| crystal | space group | case | method | remark | result | measured |
|---|---|---|---|---|---|---|
| ordered WTe$_{1.75}$S$_{0.25}$ | Pm, #6 | +1.5% biaxial strain in the (001) plane | HSE06+D3(BJ) | - | calculated band gap 0.00 eV | - |
| hafnium molybdenum germanide (Hf$_{4}$MoGe$_{3}$) | I4/mcm, #140 | - | r2SCAN | - | ΔE$_{f}$ -0.64 eV/atom | - |
| Ti$_{4}$Ge$_{2}$SnPb | P2/m, #10 | - | MS0 | - | V/N 19.3 Å3/atom | - |
| CTe2 | Ibam | started as C2/c | r2SCAN0 | - | calculated band gap 1.49 eV | - |
| LaYScAlO$_{6}$ | R3, #146 | - | PBEsol | without LO-TO splitting | highest-frequency Γ mode without LO–TO splitting 712 cm^-1 | - |
| lithium gold hydride (LiAuH$_{2}$) | R$\bar{3}$m, #166 | - | HSE06 | - | calculated band gap 1.02 eV | - |
| Au$_{4}$AgIn intermetallic | Cmmm, #65 | - | HSE06 | - | calculated band gap 0.00 eV | - |
| C$_{6}$H$_{8}$N$_{10}$O$_{10}$ | P$\bar{1}$, #2 | at 1.5 GPa | HSE06+BSE | - | E$_{b}$^exc of the direct-exciton ground state 2.442 eV; lowest optically allowed excitonic transition energy 2.542 eV | - |
| TiMnIrNi intermetallic | P4$_{2}$/mmc, #131 | - | PBEsol | doubtful: it relaxed to a cell whose proportions differ from the given one's by over 8%; without LO-TO splitting | highest-frequency Γ mode without LO–TO splitting 297 cm^-1 | - |
| MnFe$_{5}$CoNi intermetallic | Immm, #71 | - | PBEsol | - | V/N 11.0 Å3/atom | - |
| Sr$_{3}$SiO | Pnma, #62 | +2.25% shear strain between [100] and [010] | PBEsol | - | strain energy 1.479 meV per atom; shearing stress 0.839 GPa | - |
| ScTe | P63/mmc | +0.75% biaxial strain in the (10-10) plane | optB88-vdW | - | V/N 25.7 Å3/atom | unstrained ScTe (P63/mmc): volume = 24.71 Å³/atom (293 K, diffraction) |
| lithium zinc iron oxide (LiZnFeO$_{3}$) | C2, #5 | - | r2SCAN | - | density 5.318 g/cc; mean NN distance 2.042 Å; lattice parameter a 5.054 Å; lattice constant b 9.028 Å; unit-cell parameter c 2.985 Å; lattice angle β of the conventional cell 126.1 ° | - |
| iridium tantalum oxide (IrTaO$_{4}$) | P2/c, #13 | - | r2SCAN | - | V/N 11.1 Å3/atom | - |
| C3H6N8 | P-1 | - | r2SCAN+D3(BJ) | - | calculated direct band gap 4.344 eV | - |
| Cd3Zn2S2Te3 | Imm2 | - | Stillinger-Weber (force field) | without LO-TO splitting | highest-frequency Γ mode without LO–TO splitting 405 cm^-1 | - |